DFT results

formula & space group & system & functional & remark & result & experimental value \\
\hline
NiAs₂V₂O₈ & P2₁/c & - & r²SCAN & - & highest spin moment of any atom 2.600 Bohr magnetons & - \\
titanium dibromide & Fm3̄m & - & r2SCAN+rVV10 & - & highest spin moment of any atom 1.676 Bohr magnetons & - \\
Ba₂CrSi₃ & Pnma & - & GGA-PBE & - & highest spin moment of any atom 3.060 Bohr magnetons & - \\
SrNi₂Bi₂O₈ & R3̄ & - & r²SCAN & - & highest spin moment of any atom 1.620 Bohr magnetons & - \\
nickel bromide & R3̄m & (0001) in-plane biaxial strain of +2.4%, no out-of-plane cell relaxation & PBE+D3(BJ) & - & highest spin moment of any atom 1.376 Bohr magnetons; strain energy Es 8.229 meV per atom; mean biaxial stress (tension positive) 2.378 GPa & unstrained NiBr2 (CdCl2 type, R-3m): ordered moment 2 μB (for Ni) \\
RbK₃V₂O₆ & P6₃/mcm & - & PBE+U & - & highest spin moment of any atom 1.090 Bohr magnetons & - \\
α-bismuth ferrite & - & uniaxial strain ε = +1.6% along [0001] & r²SCAN & not the ground state & highest spin moment of any atom 3.927 Bohr magnetons & BiFeO3 (R3c): ordered moment 3.9 μB (for Fe, give or take 0.2, including the spin that spreads onto neighbouring oxygen, at 5 K, by inelastic neutron scattering, on a single crystal) \\
RhCo₃Al₁₀ & P6₃/mmc & - & GGA-PBE & - & highest spin moment of any atom 0.000 Bohr magnetons & - \\